DFT results

| Crystal | Space group | Functional | Bulk modulus in HSE06 [GPa] | Shear modulus in HSE06 [GPa] | Young's modulus in HSE06 [GPa] | experiment |
|---|---|---|---|---|---|---|
| Th2ScP2ON | R3m | HSE | 130 | 76 | 191 | - |
| CrB4 | Pnnm | HSE | 301 | 296 | 668 | bulk modulus = 232 GPa |
| KSiC11NF6 | Pm | HSE06+D3 | 106 | 61 | 153 | - |
| VO2(M2) | - | HSE | 278 | 141 | 362 | VO2 (C2/m): bulk modulus = 129.1 GPa (nanostructure, X-ray diffraction in a diamond anvil cell) |